Computed values

vdW-DF3-opt2 predicts that Pt2Si (I4/mmm) has a lattice constant a of 3.952 Å and a c-axis length of 5.986 Å. Experiment gives it a = 3.933, c = 5.91 Å.
r2SCAN-L predicts that β-NbPt3 has a lattice constant a of 4.929 Å, a lattice constant b of 5.605 Å, a c-axis length of 9.403 Å and a unit-cell angle β of 100.61 °. As measured, it has b = 5.537 Å (on the paper's own axes).
r2SCAN+D4 predicts that B33 ZrNi (Cmcm) has a lattice constant a of 3.258 Å, a lattice constant b of 10.002 Å and a c-axis length of 4.039 Å. In the lab, ZrNi (Cmcm) shows a = 3.262, b = 9.972, c = 4.103 Å (orthorhombic Cmcm, 300 K, powder XRD, on the paper's own axes).
MS2 predicts that manganese metagermanate (Pbca, #61) has a lattice constant a of 5.458 Å, a lattice constant b of 19.324 Å and a c-axis length of 9.273 Å. As measured, it has a = 5.477, b = 19.267, c = 9.248 Å (diffraction, on the paper's own axes).
rVV10 predicts that RbCuZrSe3 (Cmcm) has a lattice constant a of 3.955 Å, a lattice constant b of 15.162 Å and a c-axis length of 10.329 Å. Experiment gives RbCuZrSe3 (Cmcm) a = 3.895 Å (single crystal, 293 K, single-crystal X-ray diffraction, on the paper's own axes).
LAK gives LiCu3TiS4 (P-43m, #215) a lattice constant a of 5.560 Å. Experiment gives it a = 5.506 Å (single crystal, 293 K, single-crystal X-ray diffraction).
optB88-vdW gives W5Si3-type Cr5Si3 a lattice constant a of 9.076 Å and a c-axis length of 4.582 Å. In experiments on it, a = 9.17, c = 4.636 Å (tetragonal, X-ray diffraction).
LAK predicts that Rb3Nb2AsSe11 (Cc, #9) has a lattice constant a of 15.461 Å, a lattice constant b of 13.585 Å, a c-axis length of 10.262 Å and a unit-cell angle β of 100.25 °.
DFT (LDA) predicts that cubic Laves phase SmRh2 has a lattice constant a of 7.434 Å. In the lab, it shows a = 7.505 Å (diffraction).
DFT-PBE predicts that Ca2ZnSi2O7 (P-421m) has a lattice constant a of 7.895 Å and a c-axis length of 5.056 Å. Experiment gives it a = 7.828, c = 5.014 Å (diffraction).
RPBE predicts that C40 NbSi2 (P6222) has a lattice constant a of 4.835 Å and a c-axis length of 6.642 Å. Experimentally, NbSi2 (P6222) has a = 4.797, c = 6.592 Å (CrSi2 type).
SCAN gives zircon-type scandium phosphate (I41/amd, #141) a lattice constant a of 6.582 Å and a c-axis length of 5.780 Å. Experimentally, ScPO4 (I41/amd) has a = 6.589, c = 5.806 Å (pretulite).